First-principles data

## cubic perovskite CsHgF3 (space group Pm-3m), +2.4% biaxial strain in the (001) plane
HSE06@PBE results
theoretical band gap: 2.5 eV

## MgAl2 (space group Cmmm)
r2SCAN+D3(BJ) results
theoretical band gap: 0.0 eV

## NbTiSe3Te (space group P3m1), -0.75% biaxial strain in the (0001) plane
DFT (r2SCAN) results
theoretical band gap: 0.0 eV

## In2GaAlN4 (space group P3m1), under an applied pressure of 6 GPa
GW (G0W0@PBE) results
theoretical band gap: 1.3 eV

## In2PBr, atomically thin sheet, under an in-plane biaxial strain of +2.4%
DFT-PBEsol results
remark: doubtful: the k-points may have missed a band edge, or a crossing of bands
theoretical band gap: 0.2 eV

## Ce2ZrO6 (space group P-3m1)
hybrid DFT (HSE06) results
theoretical band gap: 3.3 eV

## Ga4As3N (space group P-43m)
DFT-PBE results
theoretical band gap: 0.0 eV

## GaAlNAs (space group P3m1), biaxially strained by +2% in the (0001) plane, cell otherwise fixed
DFT-PBEsol results
theoretical band gap: 0.0 eV

## Ti6AlSiC4 (space group P-6m2), +2% (0001) biaxial strain
DFT (r2SCAN) results
theoretical band gap: 0.0 eV

## CsInCl2 (space group Cmcm)
DFT-PBEsol results
theoretical band gap: 1.9 eV

## Ag2NiSn (space group Pmmn), under an applied pressure of 20 GPa
TPSS results
theoretical band gap: 0.0 eV

## PdNiSi2 (space group Pmm2), -2.25% [001] uniaxial strain
DFT-PBE results
theoretical band gap: 0.0 eV

## kesterite-type Cu2ZnSnS4
DFT-PBEsol results
remark: doubtful: the gap is so narrow that the bands may be crossed or inverted
theoretical band gap: 0.1 eV

## B3 AlAs, -1.5% (110) biaxial strain
GW (G0W0@LDA) results
theoretical band gap: 1.7 eV
measured: unstrained AlAs (F-43m): band gap = 2.16 eV

## MnCo3 (space group P4/mmm), +2% biaxial strain in the (001) plane
DFT-PBEsol results
theoretical band gap: 0.0 eV

## Cs2Nb2I3Br3 (space group Amm2), +0.5% (001) biaxial strain
HSE06@PBE results
theoretical band gap: 1.4 eV

## MnP-type CoAs
WC results
theoretical band gap: 0.0 eV
measured: band gap = 0 eV (a metal, no gap)

## LaYAl2O6 (space group R32), +1% [0001] uniaxial strain
AM05 results
theoretical band gap: 4.5 eV

## W2S3Se, sheet
HSEsol results
theoretical band gap: 2.4 eV

## Zr5TiN6 (space group Pmmm), -2% (001) biaxial strain
DFT (r2SCAN) results
theoretical band gap: 0.0 eV

## Cd4SSeTe2 (space group Pm), at 1 GPa
r2SCAN+D3(BJ) results
theoretical band gap: 0.5 eV

## Hf3ZrO8 (space group P-4m2), -1% (100) biaxial strain
DFT (r2SCAN) results
theoretical band gap: 4.9 eV

## KMgSb (space group P4/nmm)
DFT-PBEsol results
theoretical band gap: 1.3 eV

## ZnGeN2 (space group R3m), under +0.75% shear between [11-20] and [1-100]
PBE0 results
theoretical band gap: 1.0 eV
measured: unstrained ZnGeN2 (orthorhombic, Pna21): band gap = 3.3 eV

## NaCO2 (space group P21/c)
HSE06@PBE results
theoretical band gap: 5.2 eV

## hessite (Ag2Te), -4.5% (010) biaxial strain
HSEsol results
theoretical band gap: 0.0 eV
measured: unstrained Ag2Te (P21/c): band gap = 0.06 eV

## NbMoN2 (space group P-3m1), at the lattice parameters of WMoN2
DFT (r2SCAN) results
theoretical band gap: 0.0 eV

## HfTiO4 (space group I-4m2), +0.8% (001) biaxial strain
GW (G0W0@PBE) results
theoretical band gap: 4.0 eV
measured: HfTiO4 (orthorhombic, Pbcn): optical gap = 3.42 eV (nanostructure, nanocrystalline sputtered film, allowed indirect transition, optical transmission)

## Hf2TiSiO8 (space group I-4m2)
optB88-vdW results
theoretical band gap: 3.6 eV

## TaNbP2 (space group Pmm2), Pmm2 atomic arrangement with 12% mixed pairs
revPBE results
theoretical band gap: 0.0 eV

## RbKCl2 (space group P4/mmm)
GW (G0W0@PBE) results
theoretical band gap: 7.7 eV

## Sb2Se2Te, atomically thin sheet, under an in-plane biaxial strain of +1.5%
LAK results
theoretical band gap: 0.8 eV